compound	space group	system	experiment	theory	remark	result
beta-iron monoboride	Pnma	-	ordered moment = 1.1 μB (for Fe, 4 K, magnetisation)	DFT (LDA)	-	density of states within about 0.2 eV of the Fermi level 0.808 states/eV per atom; spin polarisation near the Fermi level -70.61 %; largest spin moment on one atom 1.261 μB
MoSiC2	P3m1	neutral Mo vacancy (site 1 of 2), 32-atom cell, from the pure elements	-	DFT-PBE	doubtful: the cell isn't fully relaxed	formation energy 3.37 eV
zincblende cadmium telluride	-	(110) face, 9.4 Å thick film	bulk CdTe (F-43m): band gap = 1.45 eV (298 K)	revPBE+D3(BJ)	-	theoretical band gap 1.48 eV
SrCaH4	Pmn21	(100) surface, 5.6 Å film	-	PBE0@PBE	-	electron affinity 0.55 eV
AuCrO2	R-3m	(11-20) face, 4.6 Å thick film	-	vdW-DF-C09	-	net magnetic moment 0.75 μB/atom
HfTiO4	I-4m2	(100) surface, 5.8 Å film	-	DFT-PBEsol	-	surface energy 0.86 J/m2
Cu3PS4	Pmn21	-	-	PW91	doubtful: it includes the strain energy of another functional's geometry	formation energy -0.29 eV/atom
Ge2SeTe	Pmc21	sheet, 1L	-	HSE06@PBE	-	electron affinity 3.22 eV
fluorite-type cobalt disilicide	Fm-3m	(110) face, 7.5 Å thick film	-	DFT-PBEsol	-	surface energy 1.98 J/m2
rutile-type manganese(II) fluoride	-	-	a = 4.87, c = 3.31 Å (tetragonal)	DFT-PBEsol	-	lattice constant a 4.853 Å; lattice constant c 3.275 Å
indium antimonide	-	(110) film, ~11 Å thick, outermost Sb replaced by Bi	-	DFT-PBEsol	-	electron affinity 3.72 eV
cubic perovskite barium zirconate	-	-	-	MACE-MPA-0 (machine-learned potential)	-	bulk modulus 150 GPa
Tl3Pb	P63/mmc	(0001) surface, 5.6 Å film	-	DFT (LDA)	-	surface energy 0.44 J/m2
RhCo	R-3m	(10-11) face, 6.7 Å thick film	-	DFT-PBE	-	net magnetic moment 1.00 μB/atom
InGaSb2	Cm	-	-	DFT-PBEsol	-	shortest distance between two atoms 2.821 Å
calcite-type AlBO3	R-3c	Sn substituting for Al, 1 in 8	-	DFT-r2SCAN	-	net spin moment of the cell 1 μB